Simulation summary

## wurtzite CdSe (P63mc), -3% uniaxial strain along [0001]
LAK results
volume: 30.1 Å³ per atom
lab value: unstrained CdSe (P63mc): volume = 28.05 Å³/atom (diffraction)

## InGa2SbAs2 (P3m1)
DFT-PBE results
volume: 27.8 Å³ per atom

## RhNiCu (I4mm), -1% biaxial strain in the (001) plane
PET-OMat-S (machine-learned potential) results
volume: 12.3 Å³ per atom

## ordered Sr0.5Ca0.5Mg2 (P63mc), -4.5% biaxial strain in the (0001) plane
PET-OMat-S (machine-learned potential) results
volume: 27.7 Å³ per atom

## Sc2InGa3N6 (Pm), +1.5% biaxial strain in the (010) plane
DFT-PBEsol results
volume: 10.8 Å³ per atom

## Cu3In2AlO6 (C2/m)
DFT-PBE results
volume: 12.9 Å³ per atom

## ScInGa2N4 (Pm), +1.5% uniaxial strain along [100]
DFT-PBE results
volume: 13.5 Å³ per atom

## ZrMoN2 (P-3m1)
DFT (LDA) results
volume: 10.7 Å³ per atom

## ordered IrGe0.5Si0.5 (Pmn21)
PET-OMAD-S (machine-learned potential) results
volume: 14.7 Å³ per atom

## face-centered cubic antimony
DFT-PBEsol results
volume: 26.2 Å³ per atom
lab value: volume = 24.49 Å³/atom (diffraction)

## In3PAs2 (P3m1)
MACE-MPA-0 (machine-learned potential) results
volume: 28.6 Å³ per atom

## GaAlBAs3 (P3m1), -0.8% biaxial strain in the (0001) plane
DFT-PBE results
volume: 20.1 Å³ per atom

## ordered PbS0.5Se0.5 (P4/mmm), +1.2% biaxial strain in the (110) plane
DFT (LDA) results
volume: 26.8 Å³ per atom

## Ga4Al2As5Sb (Pm)
DFT-PBEsol results
volume: 23.7 Å³ per atom

## ScFe6Sn6 (P6/mmm)
SevenNet-0 (machine-learned potential) results
volume: 17.2 Å³ per atom

## Ga5NP4 (R3m)
GFN1-xTB (tight binding) results
volume: 20.7 Å³ per atom

## orthorhombic strontium zirconate (Pnma)
DFT-r2SCAN results
volume: 13.9 Å³ per atom
lab value: volume = 13.79 Å³/atom (diffraction)

## ordered Sn0.5Si0.5C (P-4m2), +3% biaxial strain in the (110) plane
rSCAN results
volume: 13.4 Å³ per atom

## SrBF4I (F-43m)
revPBE results
volume: 19.7 Å³ per atom

## Hf2CoIr3Si4 (C222)
DFT-PBE results
volume: 15.1 Å³ per atom

## SrZn2Sb2 (P-3m1), at 8 GPa
RPBE+SOC results
volume: 24.9 Å³ per atom
lab value: SrZn2Sb2 (P-3m1) at ambient pressure: volume = 27.06 Å³/atom (diffraction)

## ordered GaSb0.5As0.5 (F-43m)
PET-MAD-S 1.6 (machine-learned potential) results
volume: 25.9 Å³ per atom

## ordered Ga0.5Al0.5As (C222), +3% biaxial strain in the (010) plane
PET-OMAD-S (machine-learned potential) results
volume: 23.5 Å³ per atom

## Al4ZrC4 (P-3m1), -2% uniaxial strain along [1-100]
DFT-r2SCAN results
volume: 11.7 Å³ per atom

## BaYLi2O5 (P4/mmm)
MACE-MPA-0 (machine-learned potential) results
remark: doubtful: it relaxed to a cell whose proportions differ from the given one's by over 8%
volume: 12.5 Å³ per atom

## SnGeSiO6 (P2)
DFT-PBEsol results
volume: 17.3 Å³ per atom

## Ga6AlP4As3 (R3m)
DFT-PBEsol results
volume: 21.2 Å³ per atom

## Pb2TaTiO6 (Fm-3m)
MACE-MPA-0 (machine-learned potential) results
volume: 13.3 Å³ per atom

## MnZn (Pm-3m)
MACE-MPA-0 (machine-learned potential) results
volume: 13.7 Å³ per atom
lab value: volume = 14.47 Å³/atom (diffraction)

## Ta2PbS6 (C2/m)
PBE+D3(BJ) results
volume: 19.8 Å³ per atom

## cubic magnesium stannide, at 3 GPa
PET-OMat-S (machine-learned potential) results
volume: 24.7 Å³ per atom
lab value: Mg2Sn (Fm-3m) at ambient pressure: volume = 25.80 Å³/atom (diffraction)

## Ta4Al3C6 (P63/mmc)
DFT-PBEsol results
volume: 11.0 Å³ per atom